At the MACE-MPA-0 (machine-learned potential) level, orthorhombic ZrTiNbN3 (Imm2, orthorhombic) shows an energy of formation of -1.47 eV/atom.

At the EAM (force field) level, L12 Cu3Au (in the unit cell of Co3Au) shows a bulk modulus of 106 GPa. In the lab, unstrained Cu3Au (Pm-3m) shows a bulk modulus of 152 GPa.

According to DFT (PBEsol), rhombohedral GaAlPAs (R3m, rhombohedral) (+1% isotropic strain within the (11-20) plane) (remark: without LO-TO splitting) has a top optical phonon of 414 cm-1.

At the r2SCAN meta-GGA level, monoclinic Hf2TiGeSi4 (Pm, monoclinic) (uniaxial strain ε = +2.4% along [010]) shows a computed band gap of 0.00 eV.

At the WC level, CoPtNi6 (Fm-3m) shows a density of states within about 0.2 eV of the Fermi level of 1.513 states/eV per atom, a spin polarisation near the Fermi level of -77.83 % and a largest spin moment on one atom of 1.854 μB.

At the DFT (PBEsol) level, monoclinic lithium manganese(III) oxide (C2/m, monoclinic) (at a pressure of 10 GPa) shows a largest spin moment on one atom of 3.510 μB. In experiments on LiMnO2 (Pmmn), the ordered moment is 3.69 μB (for Mn, at 11 K, by neutron diffraction, on a powder).

According to DFT-LDA, 2H-WSSe ([1-100]–[11-20] shear strain: +1.5%) has a computed smallest direct gap of 1.705 eV. When WSSe (alloy, P63/mmc) is measured, the optical gap is 1.77 eV (1 layer, micro-photoluminescence peak).

At the HSE06@PBE level, monoclinic H2CdO2 (Cm, monoclinic) (uniaxial strain ε = +2% along [100]) shows a computed smallest direct gap of 3.306 eV.

According to EAM (force field), L10 NiFe (P4/mmm, tetragonal) ([110]–[001] shear strain: +1.8%) (remark: without LO-TO splitting) has a top optical phonon of 520 cm-1.

According to PBE+D3(BJ), rhombohedral antimony trisulfide (R-3m, rhombohedral) has a volume of 23.6 Å³/atom. In experiments on Sb2S3 (Pnma), the volume is 24.33 Å³/atom (225 K, diffraction).

According to DFT-LDA, tetragonal NbCrN2 (P4/mmm, tetragonal) (under uniaxial strain of +3% in the [100] direction, other dimensions fixed) has a computed band gap of 0.00 eV.

According to BLYP+D3, orthorhombic disilicon dinitride oxide (Cmc21, orthorhombic) has a hole mass (harmonic mean over directions) of 2.117 m_e.

At the DFT (PBEsol) level, trigonal Au3In4Sn2 (P3m1, trigonal) shows a density of states within about 0.2 eV of the Fermi level of 0.344 states/eV per atom.

At the DFT (PBE) level, orthorhombic CTiO4 (Pmn21, orthorhombic) shows a density of 2.513 g/cm³, a mean distance to the nearest neighbour of 1.511 Å, a lattice constant a of 2.652 Å, a lattice constant b of 10.28 Å, a lattice constant c of 6.003 Å and a mean distance from the C site to its 6 nearest neighbours of 2.084 Å.

At the PBE+D3(BJ) level, trigonal VNb3S4Se4 (P-3m1, trigonal) (-1% isotropic strain within the (0001) plane) shows a net moment of 0.05 μB/atom.

According to revPBE, tetragonal CsCu4Se3 (P4/mmm, tetragonal) has a volume of 22.7 Å³/atom.

At the DFT (PBEsol) level, rhombohedral CoZnAsBr (R3m, rhombohedral) (+2.4% isotropic strain within the (0001) plane) shows a computed band gap of 0.00 eV.

At the PW91 level, CuAu-I-type GaSb0.5As0.5 (+2.25% isotropic strain within the (100) plane) shows a volume of 28.2 Å³/atom.

According to TASK, tetragonal lutetium oxyiodide (P4/nmm, tetragonal) (-1% isotropic strain within the (001) plane) has a computed smallest direct gap of 5.365 eV.

According to DFT (PBE), tetragonal aluminum niobate (P-4m2, tetragonal) (remark: doubtful) has a mean electron mass of 0.71 m_e.

At the r2SCAN meta-GGA level, cubic LiZrZn2 (Fm-3m, cubic) (at a pressure of 2 GPa) shows a density of states within about 0.2 eV of the Fermi level of 0.404 states/eV per atom and a mean Fermi velocity of 5.961 10⁵ m/s.

According to r2SCAN meta-GGA, tetragonal Na5NiSN2 (P4/mmm, tetragonal) (remark: doubtful: it includes the strain energy of another functional's geometry) has an energy of formation of -0.37 eV/atom.

According to DFT (PBEsol), monoclinic TaTiV2O8 (Cm, monoclinic) (-3% isotropic strain within the (001) plane) (remark: doubtful) has an energy relative to the unstrained cell of 25.55 meV/atom.

At the vdW-DF-cx level, trigonal indium antimonate (P3121, trigonal) (remark: doubtful: it includes the strain energy of another functional's geometry) shows an energy of formation of -1.10 eV/atom.